crystal, symmetry, system, functional, remark, result, experiment
cadmium mercury zinc sulfide CdHgZn2S4, "P3m1, No. 156", "(11-20)-oriented surface, film 5.9 angstroms in thickness", r²SCAN, -, E_vac − E_VBM 6.2 eV, -
Al3As4BGa4N4, "P3m1, No. 156", -, GGA-PBEsol, -, "near-Fermi-level density of states (DOS, window half-width ≈ 0.4 eV) 0.124 states/eV per atom", -
tungsten molybdenum silicide WMoSi4, "Cmmm, No. 65", -, LDA, -, calculated bandgap energy 0.0 eV, -
MgZn5O6, P3m1, "Ga substituting for Zn (site 2 of 5), 1 in 15", r²SCAN, -, calculated widest gap in the density of states around E_F 1.221 eV; calculated electronic gap between occupied and empty levels 0.000 eV, -
Li2IrOsO6, R-3, -, GGA-PBE, -, a 5.126 Å; cell parameter along the c axis 13.26 Å, -
FeNi2Pt intermetallic, "P4/mmm, No. 123", -, BLYP, -, "near-Fermi-level density of states (DOS, window half-width ≈ 0.4 eV) 0.902 states/eV per atom; spin polarisation of the electronic states near the Fermi level -56.92 %; largest single-site spin moment (m_max) 2.928 μB", -
MgCd2Te3, P3m1, "(11-20) surface, 4.7 Å film", GGA-PBE, -, surface energy per unit area 0.2 J/m^2, -
rammelsbergite (NiAs2), Pnnm, "Pd substituting for Ni, 1 in 8", GGA-PBEsol, -, "near-Fermi-level density of states (DOS, window half-width ≈ 0.4 eV) 0.368 states/eV per atom", -
H2LiN, "C2, No. 5", "N-site O (ON), 1-in-8 replacement", r²SCAN, -, total spin moment per cell 0.958 μB; largest single-site spin moment (m_max) 0.084 μB, -
Al, R-3m, "(10-11) surface, 5.8 Å film", r²SCAN, -, "near-Fermi-level density of states (DOS, window half-width ≈ 0.2 eV) 0.173 states/eV per atom", -
Ti2CN, R-3m, -, r²SCAN, -, "near-Fermi-level density of states (DOS, window half-width ≈ 0.4 eV) 0.297 states/eV per atom", -
chromium rhenium oxide CrReO4, "P-43m, No. 215", -, AM05, -, largest single-site spin moment (m_max) 3.668 μB, "CrReO4 (C2/m): ordered moment = 1.91 μB (for Cr, 2 K, neutron powder diffraction)"
Ni2In3, P-3m1, -, GGA-PBEsol, -, V/N 17 Å3/atom, volume = 17.65 Å³/atom (diffraction)
lutetium aluminum oxide LuAl3O6, "R3, No. 146", "neutral Lu vacancy (VLu), 40-atom simulation cell", mBJ, -, total spin moment per cell 3 μB; largest single-site spin moment (m_max) 0.704 μB, -
Y2O3, R-3c, "(0001) surface, 10.1 Å film", LDA, -, CBM depth below vacuum 1.4 eV, Y2O3 (Ia-3): electron affinity = 1.84 eV
L11 CuNi, -, "(11-20)-oriented surface, film 5.0 angstroms in thickness", GGA-PBEsol, -, nearest-neighbor distance averaged over all atoms 2.397 Å; vertical distance between the film's topmost and bottommost nuclei 3.660 Å; shortest interatomic distance 2.372 Å, -
CdI2-type tin(IV) selenide, -, "2D slab, 5-layer-thick film", PBE+D3(BJ), -, energy of cleavage 0.4 J/m^2, -
manganese cobalt silicide MnCoSi, "Pnma, No. 62", "(010)-oriented surface, film 7.1 angstroms in thickness", LDA, -, work function 5.0 eV, -
Cu3VSe4, P-43m, "neutral Cu vacancy, 32-atom cell", r²SCAN, -, mean outward NN displacement Δr around the defect -0.070 Å; largest displacement magnitude among host-lattice atoms 0.075 Å, -
InScZnO4, R3m, "Sn substituting for In, 1 in 4", GGA-PBEsol, doubtful, substitution energy E_sub 0.8 eV, -
AlAg intermetallic, "P4/mmm, No. 123", -, optB88-vdW, -, "near-Fermi-level density of states (DOS, window half-width ≈ 0.4 eV) 0.359 states/eV per atom; ΔE_mix vs. Fm-3m Ag and Fm-3m Al 19.80 meV atom⁻¹", -
indium gallium aluminum phosphide InGaAlP3, "Imm2, No. 44", "(010)-oriented surface, film 5.9 angstroms in thickness", GGA-PBEsol, -, surface energy per unit area 0.9 J/m^2, -
indium gallium phosphide InGaP2, "P3m1, No. 156", "(11-20)-oriented surface, film 10.0 angstroms in thickness", PBEsol+D3, -, CBM depth below vacuum 3.8 eV, -
Al2As2In3P3, "R3m, No. 160", -, WC, -, hole effective mass (harmonic mean over directions) 0.152 m0, -